{"compound": "La2ZnO4", "space_group": "Pnma", "system": "at 600 K", "method": "r2SCAN meta-GGA", "a-axis phonon thermal conductivity κ_ph [W/mK]": 2.1, "lattice thermal conductivity κ_l in the b direction [W/mK]": 2.3, "κ_L along c [W/mK]": 1.5}
{"compound": "inverse spinel NiGa₂O₄", "space_group": "P4₁22", "system": "temperature: 300 K", "method": "r²SCAN+U", "κ_ph [W/mK]": 37, "monoisotopic lattice thermal conductivity [W/mK]": 37, "κ_L at 100 nm grain size [W/mK]": 12, "lattice thermal diffusivity α_L [mm²/s]": 12, "C_V/V [MJ/(m³ K)]": 3.07, "heat-capacity-weighted phonon–phonon linewidth in per cent of frequency": 1.0, "measured": "NiGa2O4 (alloy, Fd-3m): thermal conductivity 4 W/(m K) (film, 40 nm, 295 K, time-domain thermoreflectance)"}
{"compound": "AgZnGaS₃", "space_group": "Cm", "system": "temperature: 300 K", "method": "r2SCAN meta-GGA", "a-axis phonon thermal conductivity κ_ph [W/mK]": 2.6, "lattice thermal conductivity κ_l in the b direction [W/mK]": 3.7, "κ_L along c [W/mK]": 2.7}
{"compound": "MnTiVSe₄", "space_group": "Cm", "system": "temperature: 600 K", "method": "r2SCAN meta-GGA", "κ_ph [W/mK]": 1.5, "monoisotopic lattice thermal conductivity [W/mK]": 1.5, "κ_L at 100 nm grain size [W/mK]": 1.3, "lattice thermal diffusivity α_L [mm²/s]": 0.77, "C_V/V [MJ/(m³ K)]": 2.00, "heat-capacity-weighted phonon–phonon linewidth in per cent of frequency": 4.0}
{"compound": "Ba₃Y₂Cu₂PtO₁₀", "space_group": "C2/m", "system": "temperature: 600 K", "method": "r2SCAN meta-GGA", "a-axis phonon thermal conductivity κ_ph [W/mK]": 1.9, "lattice thermal conductivity κ_l in the b direction [W/mK]": 2.2, "κ_L along c [W/mK]": 2.1}
{"compound": "ordered Ba₀.₅Sr₁.₅Sn", "space_group": "Pmc2₁", "system": "temperature: 600 K", "method": "r2SCAN meta-GGA", "a-axis phonon thermal conductivity κ_ph [W/mK]": 0.48, "lattice thermal conductivity κ_l in the b direction [W/mK]": 0.51, "κ_L along c [W/mK]": 0.47}
{"compound": "Ca₃Ga₂N₄", "space_group": "C2/c", "system": "temperature: 600 K", "method": "r2SCAN meta-GGA", "κ_ph [W/mK]": 2.5, "monoisotopic lattice thermal conductivity [W/mK]": 2.5, "κ_L at 100 nm grain size [W/mK]": 2.2, "lattice thermal diffusivity α_L [mm²/s]": 0.89, "C_V/V [MJ/(m³ K)]": 2.86, "heat-capacity-weighted phonon–phonon linewidth in per cent of frequency": 5.3}
{"compound": "Cu₂ZnSiS₄", "space_group": "Pmn2₁", "system": "temperature: 300 K", "method": "r2SCAN meta-GGA", "a-axis phonon thermal conductivity κ_ph [W/mK]": 7.9, "lattice thermal conductivity κ_l in the b direction [W/mK]": 6.6, "κ_L along c [W/mK]": 8.6}